Computed values

MACE-MPA-0 (machine-learned potential) run on MgZn2O3 (#186) finished: shear modulus (VRH average) = 42.32 GPa, Young's modulus E in the Hill approximation = 114.3 GPa, c11 = 192.8 GPa, c12 = 108.5 GPa, c13 = 91.05 GPa, c33 = 184.2 GPa
PBE+D4 run on InAl3PAs3 (#6), uniaxially strained by -2.4% along [001] finished: direction-averaged hole mass mh (harmonic mean) = 0.261 m₀
DFT-PBE run on CoNiGeSi (#11) finished: DOS within ~0.2 eV of EF = 0.379 states/eV per atom
DFT-PBE run on Fe2RuPd2Ni3 (#25), biaxial ε∥ = +1.5%, (010) plane finished: net magnetization = 1.2 Bohr magnetons per atom
r2SCAN+rVV10 run on Ge2BiSb3Se8 (#6) finished: DOS within ~0.4 eV of EF = 0.323 states/eV per atom
PET-MAD-S 1.6 (machine-learned potential) run on Ta2Nb2WC5 (R-3m), +2% biaxial strain in the (0001) plane, other dimensions held finished: energy relative to the unstrained structure = 15.16 meV per atom, mean in-plane normal stress in the tension-positive convention = 10.79 GPa
DFT-PBE run on C15 TiCo2, uniaxially strained by -3% along [001] finished: electronic density of states at the Fermi level N(EF) = 1.509 states/eV per atom, energy relative to the unstrained structure = 8.209 meV per atom, uniaxial tensile stress (negative in compression) = -7.142 GPa
DFT-PBE run on NbWMo6 (#47) finished: longest W–neighbour distance in the first coordination sphere = 2.757 angstrom
DFT-PBEsol run on AgWO3 (Pm-3m) (remark: doubtful) finished: DOS within ~0.2 eV of EF = 0.225 states/eV per atom
DFT-HSE06 run on Mg2Pd3O8 (#186), lattice parameters set to Mg2Ni3O8 values finished: computed VBM–CBM gap = 2.7 eV
PET-OMat-S (machine-learned potential) run on MgHgZn2 (Fm-3m) finished: lowest optical phonon frequency at Γ (imaginary shown as negative) = 83.26 cm⁻¹
DFT-PBE run on LiAlTi2O6 (Pmm2) (remark: doubtful: the cells may differ in a second way, such as a distortion that only some of them made, so their differences needn't come from the stated change) finished: direction-averaged hole mass mh (harmonic mean) = 3.660 m₀
DFT (LDA) run on Pb5Se2Te3 (#12), biaxial ε∥ = +0.5%, (001) plane (remark: doubtful: the gap is so narrow that the bands may be inverted) finished: direction-averaged hole mass mh (harmonic mean) = 0.076 m₀
DFT-PBEsol run on orthorhombic magnesium silicon nitride finished: average volume per atom = 11 Å3/atom
DFT-PBEsol run on Cs2BaV4O12 (#123) finished: computed lowest direct bandgap = 2.707 eV
DFT-PBEsol run on KSn2AsBr2 (#187), under +1.2% shear between [0001] and [11-20] finished: lowest optical phonon frequency at Γ (imaginary shown as negative) = 47.91 cm⁻¹
GFN1-xTB (tight binding) run on Ti3NbN4 (I4/mmm), +1% biaxial strain in the (110) plane finished: average volume per atom = 9 Å3/atom
SevenNet-0 (machine-learned potential) run on CuSnAl2S5 (#156) (remark: doubtful: it includes the strain energy of another functional's geometry) finished: E_f = -0.6 eV atom⁻¹
DFT-PBEsol run on NbMoNi4Al2 (#123), under +4.5% shear between [001] and [100] finished: mean nearest-neighbor separation = 2.485 angstrom, minimum first-shell coordination distance d_min of Mo = 2.499 angstrom, longest Mo–neighbour distance in the first coordination sphere = 2.551 angstrom
PBE+U run on Na2MnGe2O6 (#43) finished: E_f = -2.1 eV atom⁻¹
DFT (LDA) run on WO3 (P4/nmm) (remark: doubtful) finished: direction-averaged hole mass mh (harmonic mean) = 1.648 m₀
revPBE run on RuFe5Pt2 (#65) (remark: doubtful: it includes the strain energy of another functional's geometry) finished: E_f = 0.0 eV atom⁻¹
DFT-PBE run on hexagonal lanthanum(III) chloride finished: computed VBM–CBM gap = 3.9 eV [experimental value: optical gap 6.53 eV (10 K, luminescence excitation spectrum)]
DFT-PBEsol run on platinum ditelluride, ultrathin sheet finished: ionisation energy = 4.8 eV
DFT-PBEsol run on Cu6Hg3As4S12 (R3), +3% uniaxial strain along [0001], other dimensions held finished: lowest optical phonon frequency at Γ (imaginary shown as negative) = 36.99 cm⁻¹
DFT-PBEsol run on Al2InBi3 (#191) finished: computed VBM–CBM gap = 0.0 eV
DFT-r2SCAN run on Ba2TiRuO6 (#38) (remark: doubtful) finished: largest on-site spin moment = 1.402 μB
DFT (LDA) run on CaSrTi2O6 (#123), under 12 GPa finished: average volume per atom = 11 Å3/atom
DFT-PBEsol run on Co2PdPtNi2 (P3m1), +0.8% uniaxial strain along [0001] finished: computed VBM–CBM gap = 0.0 eV
DFT-PBEsol run on Ga3PAsSb (#44), uniaxially strained by -1.2% along [001] (remark: doubtful: the gap is so narrow that the bands may be inverted) finished: direction-averaged hole mass mh (harmonic mean) = 0.073 m₀
DFT-PBE run on Zr3Sc (#221) finished: νH = 0.310, speed of sound (longitudinal, polycrystalline) = 4.748 km s⁻¹, polycrystalline transverse sound velocity = 2.491 km s⁻¹, θD from elastic constants = 290.5 K
DFT-PBEsol run on GaAl3As3Sb (#160) (remark: without LO-TO splitting) finished: ω_max(Γ) = 371 cm⁻¹